First-principles data

Within B1WC, Cd1 S2 Sn1 (P-3m1, #164) is found to have a volume of 22.0 A^3/atom.
Cu6 Lu1 Se8 (Fm-3m, #225) was studied in HSE06, where its volume equals 26.4 A^3/atom.
As2 Bi1 Cd4 K4 Sb1 (I4mm, #107) (biaxially strained by -2.4% in the (110) plane) was studied in PBEsol, where its volume equals 28.3 A^3/atom.
Within PET-MAD-S 1.6 (machine-learned potential), ordered Ti0.5Hf0.5N (R-3m, #166) (pressurized to 2 GPa) is found to have a volume of 10.5 A^3/atom.
Within SevenNet-l3i5 (machine-learned potential), α-Bi2O3 is found to have a volume of 17.1 A^3/atom. As measured, it has a volume of 16.51 Å³/atom (diffraction).
Ge3 Si10 Sn1 (R3m, #160) (biaxially strained by -2% in the (0001) plane) was studied in r²SCAN, where its volume equals 20.9 A^3/atom.
Within HSE06, Np (P4/nmm, #129) is found to have a volume of 17.8 A^3/atom. Measurements on Np (Pnma) find a volume of 19.22 Å³/atom (diffraction).
Within PET-MAD-S 1.6 (machine-learned potential), TaRh2 (Cmmm) (+1.5% biaxial strain in the (100) plane) is found to have a volume of 15.1 A^3/atom.
Within rVV10, Mo1 Re1 S6 Ti1 (P3m1, #156) (pressurized to 1 GPa) is found to have a volume of 18.3 A^3/atom.
Ga (R-3m) (-2.25% biaxial strain in the (0001) plane) was studied in r²SCAN, where its volume equals 20.9 A^3/atom. Experimentally, unstrained Ga (Cmcm) has a volume of 18.63 Å³/atom (220 K, diffraction).
Within PET-OMAD-S (machine-learned potential), CaGeO3 wollastonite (P-1) (+0.8% biaxial strain in the (001) plane) is found to have a volume of 14.5 A^3/atom. When unstrained CaGeO3 (P-1) is measured, the volume is 14.31 Å³/atom (diffraction).
Within r²SCAN, Co6 Nb6 Ta1 (R-3m, #166) (biaxially strained by +1.5% in the (10-10) plane) is found to have a volume of 14.4 A^3/atom.
ordered Sc0.6Al0.4N (I-4m2, #119) was studied in HSE06, where its volume equals 12.7 A^3/atom.
C6H4BrNO3 (P21/c, #14) (pressurized to 2 GPa) was studied in MACE-MPA-0+D3(BJ) (machine-learned potential), where its volume equals 11.3 A^3/atom. Measurements on C6H4BrNO3 (P21/c) at ambient pressure find a volume of 12.58 Å³/atom (293 K, diffraction).
As1 Ga6 N1 P4 (P3m1, #156) (pressurized to 10 GPa) was studied in PET-MAD-S 1.6 (machine-learned potential), where its volume equals 17.4 A^3/atom.
ZrIr2Au (P4/mmm) was studied in LDA, where its volume equals 15.6 A^3/atom.